Task: estimate the r2SCAN result for wurtzite BN.
Answer: volume 6 Å³/atom
When BN (F-43m) is measured, the volume is 5.91 Å³/atom (diffraction).

Q: What does PBE give for L12 Al3Sc?
A: The volume is 17 Å³/atom.